formula  symmetry  case  method  remark  result  expt.
GeO4Ti  Cmmm  (010)-oriented surface, film 9.8 angstroms in thickness  DFT-r2SCAN  -  electron affinity χ 6.60 eV  -
tetragonal zirconium(IV) oxide  -  -  MS2  doubtful: it includes the strain energy of another functional's geometry  formation energy -3.64 eV per atom  ZrO2 (baddeleyite, P21/c): formation enthalpy = -3.7915 eV/atom (298.15 K)
Al2PAs  Pmn21  (100) surface, 5.9 Å film  HSEsol  -  valence band maximum below the vacuum level 5.96 eV  -
ordered KCl0.5Br0.5  R-3m  (11-20)-oriented surface, film 4.6 angstroms in thickness  DFT-PBE  -  valence band maximum below the vacuum level 5.86 eV  -
Hg2S2Se2TeZn3  Pm  -  Stillinger-Weber (force field)  -  volume per atom 24.6 A^3/atom  -
W2Pt3Au3  P4mm  -  DFT-r2SCAN  -  density of states N(E) averaged over approximately EF ± 0.4 eV 1.327 states/eV per atom  -
In  I4/mmm  (110) surface, 9.7 Å film  DFT (LDA)  -  density of states N(E) averaged over approximately EF ± 0.2 eV 0.445 states/eV per atom  -
Ca4Te3Se  Pm-3m  neutral Ca vacancy (next to 6 Te), 32-atom cell, from the pure elements  SevenNet-0 (machine-learned potential)  -  E_f 3.81 eV  -
GeSb2SnTe5  Cm  (010)-oriented surface, film 6.2 angstroms in thickness  HSEsol  -  calculated smallest valence-to-conduction band gap at the same k-point 0.949 eV  -
tetragonal silver indium disulfide  -  Hg incorporated on the Ag sublattice, sublattice concentration 1/8  DFT-r2SCAN  -  substitutional energy 1.04 eV  -
β-Si3N4  P63/m  O substituting for N (site 2 of 2), 6.25% O  r2SCAN+rVV10  -  calculated largest energy gap near the Fermi level 4.572 eV; calculated ε(lowest unoccupied) − ε(highest occupied) 0.000 eV  undoped Si3N4 (amorphous): band gap = 5.0 eV (298 K)
rock-salt lithium iodide  -  -  DFT-r2SCAN  -  volume per atom 27.4 A^3/atom  volume = 27.00 Å³/atom (diffraction)